Computed values

ordered Sn₀.₂₅Si₀.₇₅O₂ (Cmmm, #65), point defect As_O (next to 3 Si), site fraction 1/32 by PBE0@PBE (remark: doubtful) => computed widest gap near the Fermi level 2.725 eV
CsKAgGaF6 (F-43m), Ba substituting for Cs, 1 in 4 by DFT-PBE => computed widest gap near the Fermi level 2.248 eV, computed gap between filled and empty levels 0.000 eV
W4S7Te (P3m1), neutral W vacancy (site 3 of 4), 36-atom cell by DFT-HSE06 => computed widest gap near the Fermi level 0.739 eV, computed gap between filled and empty levels 0.739 eV
ordered In₀.₆₂₅Sc₀.₃₇₅N (Cmm2, #35) by DFT-PBEsol => computed widest gap near the Fermi level 0.922 eV, computed gap between filled and empty levels 0.922 eV
ordered Cd₀.₅Zn₀.₅SnO₃ (R3, #146), neutral point defect V_Zn, simulation box of 40 atoms by PBE+D3(BJ) => computed widest gap near the Fermi level 1.531 eV, computed gap between filled and empty levels 0.000 eV
ordered GeS₀.₂₅Se₀.₅Te₀.₂₅ (Pm, #6), neutral point defect V_Ge (next to 2 Se and 1 Te), simulation box of 32 atoms by DFT (LDA) => computed widest gap near the Fermi level 0.235 eV, computed gap between filled and empty levels 0.000 eV
ScGaN2 (R-3m), Y substituting for Sc, 1 in 7 by DFT-PBEsol => computed widest gap near the Fermi level 1.405 eV, computed gap between filled and empty levels 1.405 eV
tetragonal perovskite strontium hafnate, point defect P_O (6-fold site), site fraction 1/18 by DFT (LDA) => computed widest gap near the Fermi level 2.337 eV, computed gap between filled and empty levels 0.000 eV; vs lab value: undoped SrHfO3 (cubic perovskite, Pm-3m): band gap = 6.1 eV
ordered W₀.₅Mo₀.₅STe (P6̄m2, #187), neutral point defect Mo_Te, (0001) biaxial strain ε = -1.6% (indexed on the ordered crystal's axes), 24 atoms per cell by DFT-HSE06 (remark: doubtful: the moment doesn't fit the electron count, so bands are partly filled on this k-mesh) => computed widest gap near the Fermi level 0.269 eV, computed gap between filled and empty levels 0.000 eV, net spin moment of the cell 0.502 μB, largest spin moment on one atom 0.464 μB
beta-cristobalite silica (I4̄2d, #122) by LAK => computed widest gap near the Fermi level 6.197 eV, computed gap between filled and empty levels 6.197 eV; vs lab value: SiO2 (phase not stated): band gap = 9.0 eV (indirect)
tantalum pentoxide (Ta₂O₅) (Pmmn, #59), point defect F_O (site 2 of 3), 10% F doping by DFT-PBE => computed widest gap near the Fermi level 1.720 eV, computed gap between filled and empty levels 0.000 eV; vs lab value: undoped Ta2O5 (phase not stated): band gap = 4.0 eV
HgSO4 (Pmn21), In substituting for Hg, 12.5% In by DFT-PBE (remark: doubtful: the result may have an error that comes from the set-up or the analysis) => computed widest gap near the Fermi level 1.050 eV; vs lab value: undoped HgSO4 (Pmn21): band gap = 4.13 eV (298 K, UV-Vis-NIR transmittance)
bismuth oxyselenide (Bi₂O₂Se) (I4/mmm, #139), point defect Pb_Bi, 5.56% Pb doping by DFT-PBEsol => computed widest gap near the Fermi level 0.598 eV, computed gap between filled and empty levels 0.000 eV
SSeW (Pm, #6), point defect Cl_S (site 4 of 4), 12.5% Cl doping by optB88-vdW => computed widest gap near the Fermi level 0.545 eV, computed gap between filled and empty levels 0.000 eV; vs lab value: SSeW (P3m1): optical gap = 1.84 eV (film, 1 layer, photoluminescence band centre)
CuPt-ordered Ga₀.₅Al₀.₅As (R3m, #160), point defect Mg_Al, site fraction 1/7 by DFT-PBEsol => computed widest gap near the Fermi level 0.717 eV, computed gap between filled and empty levels 0.000 eV
C₆Si₅Sn (P31m, #157) by B3LYP => computed widest gap near the Fermi level 4.054 eV, computed gap between filled and empty levels 4.054 eV
Mg₃SSeTe (Imm2, #44) by revTPSS => computed widest gap near the Fermi level 2.157 eV, computed gap between filled and empty levels 2.157 eV
lithium orthothioborate (Li₃BS₃) (Pnma, #62) by PBE0 => computed widest gap near the Fermi level 4.889 eV, computed gap between filled and empty levels 4.889 eV
ordered AlTa₀.₅Nb₀.₅O₄ (Pnc2, #30), neutral point defect V_Ta, simulation box of 48 atoms by r2SCAN0 (remark: doubtful) => computed widest gap near the Fermi level 3.808 eV
Ba₃HfO₉Zr₂ (P2/m, #10) by PBE0@PBE => computed widest gap near the Fermi level 5.848 eV, computed gap between filled and empty levels 5.848 eV
ordered AlSe₀.₅S₀.₅, isolated sheet by HSE06@PBE => computed widest gap near the Fermi level 2.869 eV, computed gap between filled and empty levels 2.869 eV
ordered ZnS₀.₅Se₀.₅ (R3m, #160) by PBE0@PBE => computed widest gap near the Fermi level 3.261 eV, computed gap between filled and empty levels 3.261 eV
ZrO2 (P42/nmc), N substituting for O, 1 in 16 by HSE06@PBE (remark: doubtful: the cells may differ in a second way, such as a distortion that only some of them made, so their differences needn't come from the stated change) => computed widest gap near the Fermi level 2.620 eV, computed gap between filled and empty levels 2.620 eV; vs lab value: undoped ZrO2 (tetragonal, P42/nmc): band gap = 5.8 eV
GaIn₂O₆Sc (R3, #146), point defect Sn_Ga, site fraction 1/4 by DFT (LDA) => computed widest gap near the Fermi level 2.097 eV, computed gap between filled and empty levels 0.000 eV
geikielite (magnesium titanate) (R3̄, #148) by DFT-HSE06 => computed widest gap near the Fermi level 5.174 eV, computed gap between filled and empty levels 5.174 eV; vs lab value: band gap = 3.7 eV (geikielite)
barium carbonate (BaCO₃) (C2/m, #12), point defect B_C, 25% B doping by PBE+D3(BJ) (remark: doubtful) => computed widest gap near the Fermi level 4.136 eV
ordered In₀.₅Ga₀.₅S (P6̄m2, #187), neutral point defect Ga_In, simulation box of 32 atoms by HSE06@PBE (remark: doubtful) => computed widest gap near the Fermi level 1.827 eV
wurtzite aluminum nitride (P6₃mc, #186) by HSE06@PBE => computed widest gap near the Fermi level 5.323 eV, computed gap between filled and empty levels 5.323 eV; vs lab value: band gap = 6.28 eV
ordered Hf₀.₂₅Zr₀.₇₅O₂ (I4̄2m, #121) by revTPSS => computed widest gap near the Fermi level 4.253 eV, computed gap between filled and empty levels 4.253 eV
B2CS (R3m), neutral S-on-C antisite, 28-atom cell by DFT-PBEsol => computed widest gap near the Fermi level 0.929 eV, computed gap between filled and empty levels 0.000 eV
CdZn2S2Se (P3m1) by RPBE => computed widest gap near the Fermi level 1.412 eV, computed gap between filled and empty levels 1.412 eV
ordered In₀.₄Ga₀.₄Al₀.₂P (Cm, #8) by PBE0@PBE => computed widest gap near the Fermi level 2.422 eV, computed gap between filled and empty levels 2.422 eV